{"compound": "rock-salt SnTe", "space_group": "Fm-3m", "measured": "shear modulus 20.8 GPa (isotropic average of measured elastic constants), Young's modulus 51.2 GPa (ultrasonic pulse echo), C11 112.5 GPa (298 K), C12 7.5 GPa (298 K), C44 9.69 GPa (298 K), Poisson's ratio 0.267 (isotropic average of measured elastic constants)", "method": "PET-MAD-S 1.6 (machine-learned potential)", "Voigt–Reuss–Hill shear modulus [GPa]": 20.09, "VRH Young's modulus [GPa]": 51.22, "elastic stiffness coefficient c11 [GPa]": 100.3, "elastic stiffness coefficient c12 [GPa]": 6.71, "elastic stiffness coefficient c44 [GPa]": 10.46, "Poisson's ratio (Voigt–Reuss–Hill average)": 0.275}
{"compound": "rhombohedral MoS2", "system": "2D form, 3-layer-thick film", "method": "LDA", "calculated bandgap energy [eV]": 0.91}
{"compound": "Ta2MoCN2", "space_group": "Pm", "method": "PET-MAD-S 1.6 (machine-learned potential)", "cell volume per atom [Å3/atom]": 11.4}
{"compound": "Pd6Si2Ge", "space_group": "P-6", "method": "PBEsol", "density of states N(E) averaged over approximately EF ± 0.4 eV [states/eV per atom]": 0.222, "Voigt–Reuss–Hill shear modulus [GPa]": 52.48, "VRH Young's modulus [GPa]": 144.1, "max. Γ phonon freq. (computed cell) [cm-1]": 370.6, "alloy formation enthalpy from the P-62m parent compounds Pd2Si and Pd2Ge [meV per atom]": -13.75}
{"compound": "3R-MoSSe", "space_group": "R3m", "method": "PBE+rVV10L", "cell volume per atom [Å3/atom]": 19.4}
{"compound": "MgCdZn3Se5", "space_group": "Imm2", "method": "PET-OMat-S (machine-learned potential)", "E_form [eV/atom]": -0.79}
{"compound": "Zn4SO3", "space_group": "P-43m", "system": "neutral Zn vacancy, 32-atom cell, from the pure elements", "method": "PBE", "ΔEf [eV]": 4.29}
{"compound": "arsenopyrite FeAsS", "measured": "volume 14.62 Å³/atom (diffraction)", "method": "SevenNet-l3i5 (machine-learned potential)", "cell volume per atom [Å3/atom]": 14.5}